Calculated properties

compound, space group, system, method, result, measured
monoclinic RbCrI3, C2/m, -, DFT-PBEsol, volume 35.9 Å³ per atom, RbCrI3 (C2): volume = 37.65 Å³/atom (diffraction)
triclinic LiAg3Cd2Ge2Se6Te2, P1, -, DFT-HSE06, mean distance from Ag to its 4 nearest neighbours 2.684 Å, -
orthorhombic BaVO3Cl, Pnma, "S_Cl center, 1 of 8 replaced", DFT-PBEsol, net spin moment of the cell 1 μB, -
LaRhPd2Al4, R-3m, -, SG4, density of states within about 0.4 eV of the Fermi level 0.494 states/eV per atom, -
(10-10)-oriented trigonal In6N3PAs2 surface, P31m, t_film = 5.8 Å, DFT-PBEsol, surface energy 0.50 J/m², -
hexagonal La3TiSb5, P63/mcm, "Hf_Ti center, 1 of 4 replaced", SevenNet-l3i5 (machine-learned potential), substitution energy -0.20 eV, -
(010)-oriented monoclinic GaAl4P4As surface, Cm, t_film = 5.8 Å, PET-OMat-S (machine-learned potential), surface energy 0.86 J/m², -
orthorhombic Al2B3As3Sb2, Imm2, -, r2SCAN+D3(BJ), volume 18.9 Å³ per atom, -